Computed values

According to r2SCAN, La₃KS₂F₆ (space group P4mm) has a ΔH_f of -3.69 eV atom⁻¹.
According to r2SCANh, B1 ZnO has a computed minimum direct band gap of 3.92 eV, a mass per unit volume of 7.01 g/cm3 and an energy relative to competing phases of 100 meV/atom. Experimentally, it has a density of 6.91 g/cm³ (rock salt). Experimentally, ZnO (P63mc) has a band gap of 3.25 eV.
At the r2SCAN level, Ta₃NdO₉ (space group Pmc2₁) (nonmagnetic calculation) (remark: 4f levels left out) shows a computed bandgap energy of 3.02 eV.
At the r2SCAN level, ZrZnLi₂O₄ (space group I4̄m2) shows an average volume per atom of 9.9 Å3/atom.
According to r2SCAN, Ag₁₄Pt₈F (space group R3̄m) has a mass per unit volume of 13.99 g/cm3, an energy relative to competing phases of 10 meV/atom, a cohesive energy E_c of 3.92 eV atom⁻¹ and a density of states at the Fermi level of 0.34 per eV per atom.
According to r2SCAN+rVV10, Zn₁₁Mg₃O₁₄ (space group Cm) has an average volume per atom of 11.7 Å3/atom.
According to PBEsol, the (110) surface of Ba3AgN (space group Pm-3m) has a work function φ of 2.25 eV.
At the HSE06 level, delafossite CuYO₂ (space group R3̄m) shows a computed bandgap energy of 3.92 eV. Experiment gives CuYO2 (phase not stated) an optical gap of 3.5 eV.
At the r2SCAN level, RaGeO₃ (space group R3̄m) shows a magnetization M of 0.00 μB per atom.
At the r2SCAN level, TcTi₄O₁₀ (space group I4₁/a) shows a mass per unit volume of 4.29 g/cm3, an energy relative to competing phases of 38 meV/atom and a cohesive energy E_c of 6.52 eV atom⁻¹.
At the r2SCAN level, the (310) surface of ScBO3 (space group Cmcm) shows a surface energy per unit area of 0.89 J/m².
At the r2SCANh level, W₇HfCa₂₃PoO₄₈ (space group P1̄) shows a mass per unit volume of 5.42 g/cm3.
At the r2SCAN level, PbGe₂₄Si₁₁O₇₂ (space group P2) shows a computed bandgap energy of 3.16 eV.
According to r2SCAN+rVV10, the (10-14) surface of CsScSe2 (space group R-3m) has an E_vac − E_VBM (semilocal DFT) of 4.23 eV and an electron affinity (semilocal DFT) of 2.61 eV.
According to r2SCAN, the calcium ferrite-type Al₂CaO₄ (100) surface has an IP of 3.37 eV.
According to r2SCAN, Fe (space group Cm) has an average volume per atom of 12.3 Å3/atom. Measurements on Fe (Im-3m) find a volume of 11.77 Å³/atom (300 K, diffraction).
According to r2SCAN+U, scaled to measurement, BaZnOS (space group Cmcm) has a r²SCAN+U emission energy E_em of Mn²⁺ of 1.98 eV.
At the r2SCAN+rVV10 level, HgTa₇TeSe (space group P4/nmm) shows a surface energy weighted by Wulff facet area fractions of 0.66 J/m², a Wulff area fraction of the main facet family of 74 %, a flatness of the crystal's equilibrium form of 5.66, an elongation ratio of the Wulff shape of 1, a sphericity of the Wulff shape of 0.58 and an energy of formation of a 5 nm nanocrystal of -0.064 eV atom⁻¹.
According to r2SCAN, Sr16Ca8NiTi23O72 (space group P4/mmm) has a ΔH_f of -3.38 eV atom⁻¹.
According to HSE06, AgBa₈Li₃Na₄Te₈F₈ (space group P4̄2m) has a bandgap calculated with spin–orbit coupling (SOC) of 3.07 eV.
According to r2SCANh, NaZn₅V₅O₂₁S (space group P1) has an average volume per atom of 12.1 Å3/atom.
At the r2SCAN+rVV10 level, CrVO2F6 (space group Cm) (remark: the magnetic order is undecided) shows a magnetization M of 0.10 μB per atom.
According to r2SCAN, a neutral O vacancy in InPaO4 (space group P2/c) (O-rich) has a ΔE_f of 4.58 eV.
According to r2SCAN, KCuSe2 (space group P4/mbm) has an average volume per atom of 26.0 Å3/atom.
At the r2SCAN+U level, Na15W4O20 (space group P-1) shows a shear elastic modulus of 42 GPa and a Young's modulus (Y) of 103 GPa.
At the r2SCAN level, Hg₂Ti₃B₄ (space group P3̄m1) shows a ΔH_f of -0.75 eV atom⁻¹.
According to RPBE, the (11-20) surface of Co5Ga4Ge (space group R-3m) (slab: large) has an E_ad of H using RPBE of -0.19 eV, an E_ad of Cl using RPBE of -0.50 eV and a difference in energy of adsorption (H minus Cl) at the GGA-RPBE level of 0.31 eV.
At the HSE06 level, GaMg₂NaTe₄ (space group C2/m) shows a computed bandgap energy of 2.06 eV.
At the r2SCAN+rVV10 level, Ta₃HgCaTl₃O₁₄ (space group C2/c) shows a mass per unit volume of 9.31 g/cm3 and a cohesive energy E_c of 5.59 eV atom⁻¹.
According to r2SCAN, Nb₂AlN₃ (space group P6₃/mmc) has a shear elastic modulus of 235 GPa and a Young's modulus (Y) of 564 GPa.
At the HSE06 level, Cs2LiGe3As (space group R3m) shows a computed minimum direct band gap of 2.24 eV, a bandgap calculated with spin–orbit coupling (SOC) of 1.78 eV, a mass per unit volume of 4.23 g/cm3 and an energy relative to competing phases of 39 meV/atom.
According to HSE06, MnAgF₆ (space group P1̄) has a computed minimum direct band gap of 2.46 eV, a mass per unit volume of 4.22 g/cm3 and an energy relative to competing phases of -54 meV/atom.